{"formula": "Ga₃P₂As", "sg": "P3m1, #156", "case": "(112̄0) slab, 7.8 Å slab", "xc": "HSE06@PBE", "VBM depth below vacuum [eV]": 5.59}
{"formula": "GaAlSbAs", "sg": "R3m, #160", "case": "(112̄0) slab, 8.3 Å slab", "xc": "r2SCAN", "VBM depth below vacuum [eV]": 5.15}
{"formula": "zinc metastannate", "sg": "C2/m, #12", "case": "(001) slab, 5.9 Å slab", "xc": "PBEsol", "VBM depth below vacuum [eV]": 7.63}
{"formula": "tungsten sulfoselenide", "case": "sheet", "xc": "LDA", "remark": "doubtful", "VBM depth below vacuum [eV]": 5.71}
{"formula": "NaCl-type strontia", "case": "(110) slab, 5.4 Å slab", "xc": "PBE", "VBM depth below vacuum [eV]": 2.77}
{"formula": "BaCaF4", "sg": "R-3m", "case": "(11-20) surface, 4.1 Å film", "xc": "PBE0@PBE", "VBM depth below vacuum [eV]": 9.04}
{"formula": "Ga₂TeS", "sg": "R3m, #160", "case": "sheet, 2 ML", "xc": "PBEsol+D3", "remark": "doubtful", "VBM depth below vacuum [eV]": 5.53}
{"formula": "Al₂BN₃", "case": "sheet", "xc": "PW91", "VBM depth below vacuum [eV]": 5.36}
{"formula": "ferroelectric LiNbO3", "sg": "R3c", "case": "(11-20) surface, 10.4 Å film", "xc": "PBE", "VBM depth below vacuum [eV]": 6.65}
{"formula": "Sc4AlInN6", "sg": "Cmmm", "case": "(010) surface, 6.7 Å film", "xc": "PBEsol", "VBM depth below vacuum [eV]": 3.77}
{"formula": "PbWS4", "sg": "I41/a", "case": "(001) surface, 3.9 Å film", "xc": "r2SCAN", "VBM depth below vacuum [eV]": 6.16}
{"formula": "yttrium orthovanadate", "sg": "I4₁/amd, #141", "case": "(110) slab, 7.5 Å slab", "xc": "PBEsol", "VBM depth below vacuum [eV]": 7.50}
{"formula": "Cu2O", "sg": "Pn-3m", "case": "(111) surface, 12.2 Å film", "expt.": "ionisation energy 5.78 eV ((111) face, 90 K, 6 eV laser photoemission)", "xc": "PBEsol", "VBM depth below vacuum [eV]": 4.78}
{"formula": "Al7GaTe2Se2S4", "case": "sheet", "xc": "RPBE", "VBM depth below vacuum [eV]": 5.12}
{"formula": "GaAlP₂", "sg": "P3m1, #156", "case": "(112̄0) slab, 7.8 Å slab", "xc": "HSE06@PBE", "VBM depth below vacuum [eV]": 6.15}
{"formula": "HfSn3S8", "sg": "P-3m1", "case": "sheet, 3 layers", "xc": "r2SCAN+D3(BJ)", "VBM depth below vacuum [eV]": 6.98}